Sc₂Sb₂SeTe₅ (R3m)
functional: optB88-vdW
remark: doubtful: it includes the strain energy of another functional's geometry
E_f: -0.75 eV atom⁻¹

IrAs (P6₃/mmc)
functional: DFT-LDA
remark: doubtful: it includes the strain energy of another functional's geometry
E_f: -0.08 eV atom⁻¹

Ge₂N₂O (Cmc2₁)
functional: RPBE
E_f: -0.34 eV atom⁻¹

CoCuIn₃ (P3m1)
functional: DFT (PBE)
E_f: 0.01 eV atom⁻¹

3R-MoSSe (R3m)
functional: r2SCAN+rVV10
remark: doubtful: it includes the strain energy of another functional's geometry
E_f: -0.89 eV atom⁻¹

PbZrSe3 (P63/mmc)
functional: PET-OMAD-S (machine-learned potential)
E_f: -0.75 eV atom⁻¹

Ta₅WC₆ (Cmmm)
functional: LAK
remark: doubtful: it includes the strain energy of another functional's geometry
E_f: -0.50 eV atom⁻¹

In₃P₂Sb (P3m1)
functional: MS2
remark: doubtful: it includes the strain energy of another functional's geometry
E_f: -0.14 eV atom⁻¹

Li2CoGeO4 (P2/m)
functional: r2SCAN meta-GGA
remark: doubtful: it includes the strain energy of another functional's geometry
E_f: -1.89 eV atom⁻¹

Gd₂IrZn₃ (P6₃/mmc)
functional: PBE+U
E_f: -0.48 eV atom⁻¹

CoNi3Si4 (Pm)
functional: DFT (PBE)
E_f: -0.52 eV atom⁻¹

LaTaO₄ (P4̄m2)
functional: DFT (PBE)
remark: doubtful: it includes the strain energy of another functional's geometry
E_f: -2.86 eV atom⁻¹

PbAl₂ZrO₆ (P4/mmm)
functional: PW91
E_f: -2.71 eV atom⁻¹

Pb₄As₂S₅Te₂ (R3̄m)
functional: vdW-DF-cx
remark: doubtful: it includes the strain energy of another functional's geometry
E_f: -0.42 eV atom⁻¹

TiNbGe2 (R-3m)
functional: DFT (PBEsol)
E_f: -0.36 eV atom⁻¹

W2O3Te3 (Cmm2)
functional: DFT (PBE)
remark: doubtful: it includes the strain energy of another functional's geometry
E_f: -0.80 eV atom⁻¹

ScAlN₂ (Fd3̄m)
functional: DFT-LDA
remark: doubtful: it includes the strain energy of another functional's geometry
E_f: -1.96 eV atom⁻¹

MgZn₃S₂Se₂ (P3m1)
functional: DFT (PBEsol)
E_f: -0.88 eV atom⁻¹

IrCuAl₆ (P6̄m2)
functional: RPBE
E_f: -0.29 eV atom⁻¹

HgZnTe₂ (Pm)
functional: PET-OMat-S (machine-learned potential)
E_f: -0.13 eV atom⁻¹

Sc₂Ge₂O₅ (P3̄m1)
functional: SevenNet-0 (machine-learned potential)
remark: doubtful: it includes the strain energy of another functional's geometry
E_f: -2.10 eV atom⁻¹

HfTaCN (P4/mmm)
functional: MS2
E_f: -1.17 eV atom⁻¹

PtCu₃ (P2/m)
functional: DFT (PBE)
E_f: -0.05 eV atom⁻¹
measured: PtCu3 (Pm-3m): formation enthalpy = -43.2 kJ/mol

TaHfN₂ (P3m1)
functional: SevenNet-0 (machine-learned potential)
E_f: -1.13 eV atom⁻¹